According to DFT-r2SCAN, N_O (next to 2 Al and 1 Pt) in PtAlO₄ (#109) (1 in 16) has a substitution energy of 4.1 eV.
At the DFT-r2SCAN level, a (110) film of TiMnIrZn (about 8 Å thick) (remark: doubtful) shows a density of states within about 0.2 eV of the Fermi level of 0.433 states/eV per atom, a spin polarisation near the Fermi level of 1.60 % and a largest spin moment on one atom of 3.855 μB.
According to DFT-r2SCAN, MgHg4STe2Se2 (Pm) has a formation energy of -0.4 eV/atom.
At the DFT-r2SCAN level, K substituting for La in Ba2LaTaO6 (R-3) (1 in 4) shows a net spin moment of the cell of 2 μB and a largest spin moment on one atom of 0.150 μB.
At the MACE-MPA-0 (machine-learned potential) level, ZrFeRhGa (#216) shows a shear modulus (Hill average) of 64.69 GPa, a Young's modulus (Hill average) of 171.2 GPa, an elastic constant C11 of 219.6 GPa, an elastic constant C12 of 132.9 GPa, an elastic constant C44 of 84.65 GPa and a Poisson's ratio (Hill average) of 0.324.
At the DFT-PBEsol level, a (10-10)-oriented surface of Ni₂Zn₂Ge (#164) (10.2 Å film) shows a density of states within about 0.2 eV of the Fermi level of 0.437 states/eV per atom.
According to DFT (LDA), neutral Vac_Ti (14-fold site) in Ti₄N (#65) (30-atom cell) has a density of states within about 0.4 eV of the Fermi level of 1.017 states/eV per atom.
According to rVV10, a (0001)-oriented surface of CoNi₂ (#164) (12.0 Å film) has a density of states within about 0.2 eV of the Fermi level of 1.274 states/eV per atom, a spin polarisation near the Fermi level of -74.83 % and a largest spin moment on one atom of 1.691 μB.
Experimentally, undoped CuAl0.5Ga0.5O2 (alloy, R-3m) has a band gap of 2.84 eV (optical absorption). According to DFT-HSE06, neutral Vac_Ga in Cu₂GaAlO₄ (#51) (32-atom cell) has a computed widest gap near the Fermi level of 1.379 eV, a computed gap between filled and empty levels of 0.000 eV, a net spin moment of the cell of 3 μB and a largest spin moment on one atom of 0.294 μB.
According to DFT-PBEsol, a (100)-oriented surface of Ni₃Si (#139) (8.7 Å film) has a surface energy of 2.5 J/m2.
According to DFT-r2SCAN, a (101)-oriented surface of V₈Ru (#139) (11.2 Å film) has a mean distance to the nearest neighbour of 2.476 Å, a distance between the film's outermost nuclei of 9.959 Å and a shortest distance between two atoms of 2.384 Å.
At the DFT-r2SCAN level, Ni substituting for Si in tetragonal SiS2 (I-42d) (1 in 8) shows a substitution energy of 3.1 eV.
According to r2SCAN+SOC, a (100)-oriented surface of perovskite CaHfS₃ (10.4 Å film) (remark: doubtful: it includes the strain energy of another functional's geometry) has a surface energy of 0.7 J/m2.
At the DFT-HSE06 level, a neutral Hf-on-Ta antisite in HfZrTaSi6 (P2) (36-atom cell) shows a density of states within about 0.4 eV of the Fermi level of 0.239 states/eV per atom.
At the DFT-PBEsol level, a (010)-oriented surface of CaY₅Se₆ (#12) (18.1 Å film) shows a density of states within about 0.2 eV of the Fermi level of 0.451 states/eV per atom.
At the DFT-r2SCAN level, Au_Zn in Ca₃Mg₇Zn₂ (#166) (1 in 8) shows a substitution energy of -1.2 eV.
At the DFT-r2SCAN level, neutral Ag_Zn (site 3 of 3) in Ca₂AgZn₄Ge₃ (#115) (30-atom cell) shows a mean outward shift of the defect site's first shell of neighbours of 0.095 Å and a largest shift of a host atom of 0.134 Å.
At the DFT-r2SCAN level, neutral Vac_Al in LaCuAlSi₂ (#119) (25-atom cell, from the pure elements) shows a formation energy of 0.6 eV.
According to DFT-r2SCAN, a (010)-oriented surface of BaAgVTe₃ (#11) (8.5 Å film) has a largest spin moment on one atom of 2.559 μB.
At the DFT-r2SCAN level, a (100) film of RhPt2Zn (about 8 Å thick ({110} on the underlying tetragonal axes)) shows a density of states within about 0.2 eV of the Fermi level of 0.850 states/eV per atom, a spin polarisation near the Fermi level of 6.69 % and a largest spin moment on one atom of 0.429 μB.
According to DFT-HSE06, neutral Vac_Ti in Zr₅TiZn₄ (#123) (40-atom cell) has a density of states within about 0.4 eV of the Fermi level of 0.544 states/eV per atom.
At the vdW-DF2 level, Pb₂GeBr₆ (#162) shows a mean electron effective mass of 0.42 m_e.
According to HISS, a neutral Ga-on-Cu antisite in BaCu2GaSe4 (I-42m) (32-atom cell) has a density of states within about 0.4 eV of the Fermi level of 0.181 states/eV per atom.
At the DFT-HSE06 level, La₈Sb₅S₃ (#166) shows a density of states within about 0.4 eV of the Fermi level of 0.310 states/eV per atom, a shear modulus (Hill average) of 37.38 GPa, a Young's modulus (Hill average) of 93.83 GPa, an elastic constant C11 of 110.4 GPa, an elastic constant C12 of 34.11 GPa and an elastic constant C13 of 47.59 GPa.